Calculated properties

| crystal | symmetry | functional | remark | volume [A^3/atom] | experiment |
|---|---|---|---|---|---|
| cubic perovskite praseodymium aluminate | - | r2SCAN | - | 10.5 | PrAlO3 (R-3c): volume 10.78 Å³/atom (diffraction) |
| GaAg2BS4 | C2, no. 5 | PBEsol | doubtful: it relaxed to a cell whose proportions differ from the given one's by over 8% | 18.2 | - |
| Y-Ga compound YGa3 | R-3m, no. 166 | PBEsol | - | 18.6 | - |
| La3As2S | P-3m1, no. 164 | PET-MAD-S 1.6 (machine-learned potential) | - | 28.0 | - |
| Ba4Sr3Ca2 | C2/m | r2SCAN | - | 56.3 | - |
| L12 scandium trialuminide | - | r2SCAN | - | 17.1 | - |
| AgGa2AsSe2 | F222 | WC | - | 24.4 | - |
| MoNa4N2SO | P1, no. 1 | HSE06 | - | 17.7 | - |
| SbTeBr | P3m1, no. 156 | r²SCAN+D3(BJ) | - | 33.2 | - |
| Ir-Al-In-Sn compound Ir4Al2InSn3 | Pm, no. 6 | PBEsol | - | 18.0 | - |
| Al2Ga2N3P | Pm | PBEsol | - | 12.9 | - |
| NiAs-type aluminum phosphide | P63/mmc, no. 194 | r²SCAN-L | - | 15.9 | - |
| terbium bismuth oxide (Tb2BiO2) | I4/mmm, no. 139 | PBEsol | - | 19.6 | - |
| lanthanum hafnium niobium nitride (LaHfNbN3) | P21/m, no. 11 | SevenNet-l3i5 (machine-learned potential) | - | 13.5 | - |
| V-Mo compound V3Mo2 | R-3m, no. 166 | PET-MAD-S 1.6 (machine-learned potential) | - | 14.3 | - |
| Li-Nd-Bi compound Li3NdBi2 | P-3m1, no. 164 | PET-OMat-S (machine-learned potential) | - | 23.9 | volume 23.26 Å³/atom (200 K, diffraction) |
| SiGeO4 | I-4, no. 82 | PBEsol+D3(BJ) | - | 14.8 | - |
| HfBa2S2Se2 | I4/mmm, no. 139 | r2SCAN | - | 28.9 | - |
| Fe2CoNi2 | R-3m | PBEsol | - | 10.7 | - |
| LiCd2GaSe3S | Cm | PBEsol | - | 24.8 | - |
| Ru4FeAl5 | P4/mmm | MACE-MPA-0 (machine-learned potential) | - | 13.4 | - |
| Ni-Pt-In compound Ni3Pt4In | Pmmm, no. 47 | PBEsol | - | 13.9 | - |
| Cu2Ag2Al3 | P1 | r²SCAN+SOC | - | 14.6 | - |
| Mg-Pd-Zn compound MgPd6Zn5 | Cmmm, no. 65 | PET-OMAD-S (machine-learned potential) | - | 14.0 | - |
| Hf-Co-Zn compound Hf2Co2Zn | Immm, no. 71 | PET-OMat-S (machine-learned potential) | - | 15.5 | - |
| GaNbO4 | Pnc2 | HSE06 | - | 10.6 | GaNbO4 (C2): volume 12.59 Å³/atom (diffraction) |
| Hf-Ru-Pd-Ga compound HfRuPdGa | I-4m2, no. 119 | PBEsol | - | 15.3 | - |
| Nb-Ni-Al compound Nb2Ni3Al | P63/mmc, no. 194 | r2SCAN | - | 13.3 | - |
| In3AlPAsSb2 | Amm2, no. 38 | r2SCAN | - | 29.5 | - |
| InFe7CN | F-43m, no. 216 | LAK | - | 12.3 | - |
| Bi2Ba2O2Te3 | C2/m, no. 12 | PBEsol | - | 29.3 | - |
| AlGaAsSb | Pmm2, no. 25 | PBEsol | - | 25.6 | - |